First-principles data

DFT-PBEsol run on Ag3In4 (space group I4/mmm), -1.5% uniaxial strain along [001] finished: density of states within about 0.2 eV of the Fermi level = 0.328 states/eV per atom
HSE06@PBE run on AuC2N2Rb (space group R-3), under biaxial strain of -1.6% in the (0001) plane finished: calculated smallest direct gap = 4.132 eV
DFT-PBE run on BeCaCoGe2 (space group P4/nmm) finished: volume = 16 Å³/atom
DFT-PBEsol run on Ta (space group Im-3m) finished: volume = 18 Å³/atom [measured: volume 18.06 Å³/atom (diffraction)]
PW91 run on C15 MgZn2 (space group Fd-3m) finished: volume = 16 Å³/atom [measured: MgZn2 (P63/mmc): volume 16.23 Å³/atom (diffraction)]
SevenNet-0 (machine-learned potential) run on Al2LaO6Y (space group R32), -1.5% biaxial (0001) strain at constant perpendicular cell length finished: energy relative to the unstrained cell = 7.116 meV/atom, mean in-plane stress, positive in tension = -7.231 GPa
DFT (LDA) run on Ni2Si2Y (space group I4/mmm) finished: density of states within about 0.2 eV of the Fermi level = 0.606 states/eV per atom
DFT-r2SCAN run on InO5V2 (space group Pmmn) finished: largest spin moment on one atom = 1.470 μB
SevenNet-l3i5 (machine-learned potential) run on ordered CdSe0.5Te0.5 (space group R3m) finished: lowest optical phonon at the zone centre (negative if imaginary) = 29.37 cm⁻¹
DFT (LDA) run on C2TaV (space group P-6m2), under uniaxial strain of -1% in the [0001] direction finished: calculated band gap = 0.0 eV
r2SCAN+D3(BJ) run on K4Ga4SSe7 (space group P3m1) finished: calculated band gap = 0.0 eV
DFT-PBEsol run on InAlGa2S6 (space group Cm), -0.75% uniaxial strain along [010] finished: volume = 20 Å³/atom
SevenNet-l3i5 (machine-learned potential) run on LuNbO4 (space group P21) finished: formation energy = -3.1 eV/atom
optB88-vdW run on cubic Laves phase NaPt2 finished: calculated band gap = 0.0 eV
DFT (LDA) run on Au3Cu3Sn2 (space group P-6m2), under biaxial strain of -1% in the (0001) plane finished: calculated band gap = 0.0 eV
DFT-PBEsol run on Al2NP (space group Pmn21) finished: bulk modulus = 119 GPa
GFN1-xTB (tight binding) run on GaIn3N4 (space group Pm), +2% biaxial strain in the (001) plane finished: volume = 16 Å³/atom
DFT-PBEsol run on In2Si2O7 (indium disilicate) (space group C2/m), under biaxial strain of +2% in the (001) plane finished: longest distance from In to its first shell of neighbours = 2.284 Å, strain normal to the (001) plane = -2.205 %
DFT (LDA) run on SrSc2TiO6 (space group R32) finished: volume = 12 Å³/atom
DFT-PBE run on AlCd2NbS6 (space group R3) finished: formation energy = -0.8 eV/atom
SevenNet-l3i5 (machine-learned potential) run on Ni5Pd2Pt (space group P4/mmm) (remark: without LO-TO splitting) finished: highest zone-center phonon = 224 cm-1
DFT-r2SCAN run on GeMg2S4Zn (space group P4mm), strained +1.5% in shear between [100] and [001] (remark: doubtful: the cells may differ in a second way, such as a distortion that only some of them made, so their differences needn't come from the stated change) finished: mean distance to the nearest neighbour = 2.509 Å, shortest distance from Ge to its first shell of neighbours = 2.495 Å
PW91 run on TaAs (tantalum arsenide) (space group P63/mmc) finished: density of states within about 0.2 eV of the Fermi level = 0.300 states/eV per atom, mean Fermi velocity = 3.769 10⁵ m/s
DFT (LDA) run on As2Li2Ni (space group Cmcm) finished: formation energy = -0.5 eV/atom
DFT-HSE06 run on Ga4Al2P3Sb3 (space group P-4m2), P-4m2 order with 22% unlike pairs (remark: doubtful: it includes the strain energy of another functional's geometry) finished: energy relative to the P-4m2 order with 44% unlike pairs = -0.957 meV/atom
MACE-MPA-0 (machine-learned potential) run on CoRu (space group P63/mmc) finished: elastic constant C44 = 113.1 GPa, Poisson's ratio (Hill average) = 0.282, longitudinal speed of sound in a polycrystal = 6.292 km/s, transverse speed of sound in a polycrystal = 3.469 km/s, elastic Debye temperature = 495.7 K
DFT-PBE run on ferrite (iron) finished: density of states within about 0.2 eV of the Fermi level = 0.970 states/eV per atom, mean Fermi velocity = 3.932 10⁵ m/s, spin polarisation near the Fermi level = 45.84 %, elastic constant C11 = 279.7 GPa, elastic constant C12 = 149.5 GPa, elastic constant C44 = 98.75 GPa [measured: C11 234 GPa (bcc, single crystal, 298 K), C12 141 GPa (α, bcc, single crystal, 298 K), C44 116 GPa (α, 298 K)]
AM05 run on GeSb2Se4 (space group I-4m2) finished: volume = 26 Å³/atom
PBE+U run on Cr2P2VO8 (space group P21/c) finished: largest spin moment on one atom = 3.750 μB
DFT-PBEsol run on CuGaO2 (space group Pna21), -0.5% biaxial strain in the (100) plane (remark: without LO-TO splitting) finished: highest zone-center phonon = 681 cm-1 [measured: unstrained CuGaO2 (rhombohedral delafossite, R-3m): highest zone-centre phonon 729 cm⁻¹ (Raman spectroscopy)]
MACE-MPA-0 (machine-learned potential) run on Cs2I6InK (space group Fm-3m), under biaxial strain of -2.4% in the (001) plane finished: energy relative to the unstrained cell = 4.799 meV/atom, mean in-plane stress, positive in tension = -0.676 GPa
r2SCAN+D3(BJ) run on Al8S3Se3Te2 (space group Cm), under biaxial strain of -0.75% in the (100) plane finished: hole mass (harmonic mean over directions) = 0.400 m_e, energy relative to the unstrained cell = 1.108 meV/atom, mean in-plane stress, positive in tension = -0.918 GPa